## cubic cadmium monoxide (CdO) [Fm-3m], biaxially strained by +1.6% in the (001) plane
hybrid DFT (HSE06) results
remark: doubtful
calculated bandgap energy: 0.8 eV
measured: unstrained CdO (rock-salt, Fm-3m): band gap 0.8 eV (298 K, indirect)

## GeSi7 [R-3m]
GFN1-xTB (tight binding) results
mean atomic volume: 23 Å³/atom

## HfZr2STe5 [Cm], +1% biaxial strain in the (001) plane
vdW-DF3-opt1 results
calculated bandgap energy: 0.0 eV

## C15 EuRh2
DFT (r2SCAN) results
mean atomic volume: 18 Å³/atom
measured: volume 17.73 Å³/atom (diffraction)

## Mg2Cd3S4Te [R3m]
PET-OMat-S (machine-learned potential) results
mean atomic volume: 27 Å³/atom

## tetragonal Ni2PdZr5 [P-4m2]
SevenNet-0 (machine-learned potential) results
remark: without LO-TO splitting
top zone-centre optical mode: 225 cm-1

## CdBiAsO5 [P-1], +3% biaxial strain in the (001) plane, other dimensions held
DFT (r2SCAN) results
remark: doubtful
direction-averaged hole mass m_h (harmonic mean): 2.777 m₀

## orthorhombic Li2NaS2Se2Ta [Fmm2]
PET-MAD-S 1.6 (machine-learned potential) results
bulk modulus B_0: 26 GPa

## monoclinic InTe4Zr2 [P2/m]
SG4 results
density of states within about 0.2 eV of the Fermi energy: 0.463 states/eV per atom

## rhombohedral tin sesquiselenide (Sn2Se3) [R-3m]
PET-OMat-S (machine-learned potential) results
remark: doubtful: it includes the strain energy of another functional's geometry
formation enthalpy: -0.3 eV/atom

## orthorhombic Pt5W [Amm2]
vdW-DF3-opt2 results
calculated bandgap energy: 0.0 eV

## cubic neon (Ne) [Fm-3m], 4.5 GPa
optB86b-vdW results
remark: doubtful
direction-averaged hole mass m_h (harmonic mean): 3.594 m₀

## monoclinic SbSe2 [C2/m], biaxially strained by +3% in the (001) plane
rev-vdW-DF2 results
calculated direct band gap: 0.681 eV

## C6H4S4 [P21/c], at 6 GPa
r2SCAN+D3(BJ) results
mean atomic volume: 11 Å³/atom
measured: C6H4S4 (P21/c) at ambient pressure: volume 13.96 Å³/atom (150 K, diffraction)

## orthorhombic N8Ti5Zr [Cmmm]
DFT (PBEsol) results
formation enthalpy: -1.4 eV/atom

## monoclinic Ni2Si2TiW [P2_1/m]
PET-OMat-S (machine-learned potential) results
mean atomic volume: 13 Å³/atom

## CO2 [R-3m], at 1 GPa
mTASK results
calculated bandgap energy: 9.8 eV

## tetragonal CdHgMg2Se4 [I-42m]
hybrid DFT (HSE06) results
calculated bandgap energy: 2.0 eV

## cubic AlInO2Sr6 [Fm-3m]
DFT (PBEsol) results
density of states within about 0.2 eV of the Fermi energy: 0.986 states/eV per atom

## tetragonal Cl3CsLi2 [P-4m2], using the CsLi2Br3 cell parameters
AM05 results
remark: doubtful
direction-averaged hole mass m_h (harmonic mean): 4.375 m₀

## trigonal ClGaS [P3m1]
RS-DDH results
calculated bandgap energy: 4.5 eV

## TiWPd2Si2 [P21/m]
PET-OMat-S (machine-learned potential) results
bulk modulus B_0: 189 GPa

## SiSn [P-3m1], -2% uniaxial strain along [11-20]
GW (G0W0 from r2SCAN) results
remark: doubtful
calculated direct band gap: 0.760 eV

## tetragonal CuHfPd2 [P4/mmm]
DFT (r2SCAN) results
theoretical density: 12.10 g/cm³
average nearest-neighbor distance: 2.709 Å
lattice parameter along the a axis: 3.343 Å
length of lattice vector c: 5.584 Å
shortest Pd–X distance (X any atom): 2.673 Å

## Mg3Y3AgCuZn [P-6]
mBEEF results
density of states within about 0.2 eV of the Fermi energy: 0.821 states/eV per atom

## Pd3Zn [Imm2]
DFT (PBEsol) results
mean atomic volume: 14 Å³/atom

## monoclinic aluminum orthoarsenate (AlAsO4) [C2]
MACE-MPA-0 (machine-learned potential) results
speed of sound (shear waves, polycrystal): 2.989 km/s
Debye temperature from elastic wave velocities: 376.9 K

## orthorhombic CoW5 [Cmmm], under uniaxial strain of -0.75% in the [100] direction
hybrid DFT (HSE06) results
net spin moment: 0.4 μB per atom

## monoclinic GaLiY [C2/m]
SevenNet-0 (machine-learned potential) results
remark: doubtful: it relaxed to a cell whose proportions differ from the given one's by over 8%
mean atomic volume: 21 Å³/atom

## L12 AgPt3, under uniaxial strain of +0.75% in the [111] direction
WC results
remark: doubtful
density of states within about 0.2 eV of the Fermi energy: 0.949 states/eV per atom

## NaBe4As3 [P4/mmm]
hybrid DFT (HSE06) results
calculated direct band gap: 1.613 eV

## L12 Au3Cu
optB88-vdW results
calculated bandgap energy: 0.0 eV
measured: band gap 0 eV (ordered L1_2, metallic, no gap)